Simulation summary

Task: estimate the DFT (PBEsol) result for GaInPSb in R3m (+0.8% uniaxial strain along [0001]).
Answer: a 4.232 Å, c lattice constant 20.90 Å, calculated density 5.182 g/cm3, avg. NN distance r_NN 2.481 Å, shortest Sb–neighbor distance in the first coordination shell 2.619 Å and d_max from Sb to its first coordination shell 2.832 Å

Task: estimate the DFT (PBE) result for Ge2N2O in Cmc21.
Answer: a 9.432 Å, lattice constant b 5.838 Å, c lattice constant 5.179 Å, calculated density 4.408 g/cm3, avg. NN distance r_NN 1.805 Å and shortest Ge–neighbor distance in the first coordination shell 1.781 Å
Measurements on Ge2N2O (Cmc21) find a = 9.312, b = 5.755, c = 5.105 Å (time-of-flight neutron diffraction, on the paper's own axes).

Q: What does DFT (PBEsol) give for Ni5Pt2 in R-3m (NM calculation)?
A: The a is 2.610 Å, the c lattice constant is 42.61 Å, the calculated density is 13.54 g/cm3 and the avg. NN distance r_NN is 2.469 Å.

Task: estimate the DFT (PBE) result for SbTe4 in P4/mcc (under biaxial strain of -0.75% in the (001) plane).
Answer: a 6.425 Å, c lattice constant 8.108 Å, calculated density 6.274 g/cm3, avg. NN distance r_NN 2.943 Å, shortest Te–neighbor distance in the first coordination shell 2.869 Å and d_max from Te to its first coordination shell 2.869 Å